Simulation summary

| formula | space group | system | functional | remark | result | observed |
|---|---|---|---|---|---|---|
| Ti2TaW3 | P3m1 | -0.8% biaxial strain in the (0001) plane | GGA-PBEsol | - | atomic volume 15.9 Å3/atom | - |
| RbZn4As3 | P4/mmm | - | r2SCAN meta-GGA | - | atomic volume 22.4 Å3/atom | volume 22.52 Å³/atom (200 K, diffraction) |
| Li₂Cr₃TeO₈ | No. 186 | - | r2SCAN meta-GGA | - | largest single-site spin moment (m_max) 2.830 μB | - |
| greenockite (cadmium sulfide) | - | - | r²SCAN+D3(BJ) | - | CBM effective mass 0.16 m_e | electron mass 0.21 m_e (average weighted mass) |
| ScInN2 | P4/mmm | - | SevenNet-l3i5 (machine-learned potential) | - | bulk modulus B_0 177 GPa | - |
| ordered GeSe₀.₅Te₀.₅ | No. 156 | +1.5% uniaxial strain along [11-20], other dimensions held | GGA-PBEsol | - | direction-averaged hole mass m_h (harmonic mean) 0.096 m_e; E_strained − E_unstrained 1.628 meV/atom; uniaxial tensile stress (negative in compression) 1.616 GPa | - |
| Li₂Ni₃TeO₈ | No. 166 | - | PBE+U | - | net magnetic moment μ 0.29 μB/atom | - |
| InGa₄AlSb₆ | No. 146 | - | PET-OMat-S+D3(BJ) (machine-learned potential) | - | E_form -0.06 eV atom⁻¹ | - |
| Mn2FePtZn4 | Pmmm | +1% uniaxial strain along [100] | PET-OMat-S (machine-learned potential) | - | atomic volume 13.9 Å3/atom | - |
| CdHgMg₂Se₄ | No. 25 | +1.5% shear strain between [010] and [100] | GGA-PBE | - | softest optical mode frequency at q = 0 (negative if unstable) 28.20 cm⁻¹ | - |
| CdPbSe₂ | No. 123 | at 4 GPa | r2SCAN meta-GGA | - | electronic density of states near the Fermi level (within about 0.2 eV) 0.122 states/eV per atom | - |
| cubic perovskite potassium magnesium fluoride | - | +1% biaxial strain in the (110) plane | GW (G0W0@PBE) | - | calculated energy gap 10.98 eV | - |
| NaCuH2S2 | Pccm | +1% biaxial strain in the (010) plane, other dimensions held | GGA-PBE | - | calculated direct band gap 1.551 eV | - |
| SnSeTe | No. 164 | - | r²SCAN+rVV10 | doubtful: it includes the strain energy of another functional's geometry | E_form -0.11 eV atom⁻¹ | - |
| Ca₂ZrNbO₆ | No. 87 | - | GGA-PBE | - | N(E_F) 0.277 states/eV per atom | - |
| YSc | P-6m2 | -0.75% uniaxial strain along [0001] | GGA-PBEsol | - | electronic density of states near the Fermi level (within about 0.2 eV) 1.865 states/eV per atom; average Fermi velocity 2.674 10⁵ m/s; E_strained − E_unstrained 0.296 meV/atom; uniaxial tensile stress (negative in compression) -0.643 GPa | - |
| LaLuTa₂O₈ | No. 3 | on the lattice of YLuTa2O8 | GGA-PBEsol | - | CBM effective mass 1.70 m_e | - |
| VW | No. 141 | - | r2SCAN meta-GGA | - | calculated energy gap 0.00 eV | - |
| Sc2InAl2N5 | C2/c | - | GGA-PBEsol | - | CBM effective mass 0.45 m_e | - |
| tridymite-type aluminum phosphate | No. 186 | - | SevenNet-l3i5 (machine-learned potential) | - | atomic volume 17.8 Å3/atom | AlPO4 (P3221): volume 12.88 Å³/atom (298 K, diffraction) |
| ScCu₂InO₄ | No. 12 | - | PBEsol+U | - | calculated direct band gap 1.468 eV | - |
| Sr₂HgH₆ | No. 139 | - | DFT-LDA | - | electronic density of states near the Fermi level (within about 0.2 eV) 0.051 states/eV per atom | - |
| Pt₂Pd₂GeSi₃ | No. 6 | - | GGA-PBEsol | - | density 10.47 g/cm^3; mean NN distance 2.437 Å; unit-cell parameter a 5.595 Å; unit-cell edge length b 3.572 Å; unit-cell edge length c 6.030 Å; β (conventional cell) 90.04 degrees | - |
| Cu₅NiSn₂ | No. 6 | +1.6% uniaxial strain along [001], other dimensions held | PET-OMat-S (machine-learned potential) | - | E_strained − E_unstrained 1.764 meV/atom; uniaxial tensile stress (negative in compression) 2.429 GPa | - |
| Li₂Pt₅Zn₅ | No. 35 | -0.5% biaxial strain in the (001) plane | GGA-PBEsol | - | unit-cell parameter a 5.312 Å; unit-cell edge length b 8.456 Å; unit-cell edge length c 8.721 Å; density 11.16 g/cm^3; mean NN distance 2.547 Å; minimum first-shell distance around Pt 2.501 Å | - |
| WO₂ (tungsten dioxide) | No. 160 | - | r²SCAN+rVV10 | - | E_form -2.09 eV atom⁻¹ | WO2 (P21/c): formation enthalpy -589.5 kJ/mol (298.15 K) |
| SrCaNCl | No. 160 | +3.6% biaxial strain in the (0001) plane | GGA-PBE | - | ε_⊥ (normal to the (0001) plane) -1.873 % | - |
| Hf₃C₂N | No. 12 | - | GGA-PBE | - | electronic density of states near the Fermi level (within about 0.4 eV) 0.191 states/eV per atom | - |
| Si₃Ge₂Sn | No. 156 | - | PW91 | doubtful: it includes the strain energy of another functional's geometry | E_form 0.10 eV atom⁻¹ | - |
| AgAuB₂C₂ | No. 164 | -1% biaxial strain in the (0001) plane | rev-vdW-DF2 | - | electronic density of states near the Fermi level (within about 0.2 eV) 0.242 states/eV per atom; E_strained − E_unstrained 4.480 meV/atom; mean in-plane stress (negative in compression) -6.581 GPa | - |
| In3Ga5N8 | Pm | - | MACE-MPA-0 (machine-learned potential) | - | modulus of rigidity (Hill average) 71.69 GPa; VRH-averaged elastic modulus E 181.1 GPa; VRH Poisson's ratio 0.263; estimated Vickers hardness (empirical correlation) 10.82 GPa; longitudinal sound velocity v_l (polycrystalline) 5.921 km s⁻¹; transverse sound velocity v_t of the polycrystalline aggregate 3.359 km s⁻¹ | - |
| AuAg₉InBi | No. 6 | - | MACE-MPA-0 (machine-learned potential) | - | modulus of rigidity (Hill average) 17.23 GPa; VRH-averaged elastic modulus E 47.79 GPa; VRH Poisson's ratio 0.387; longitudinal sound velocity v_l (polycrystalline) 2.965 km s⁻¹; transverse sound velocity v_t of the polycrystalline aggregate 1.275 km s⁻¹; Debye temperature (elastic) 159.4 K | - |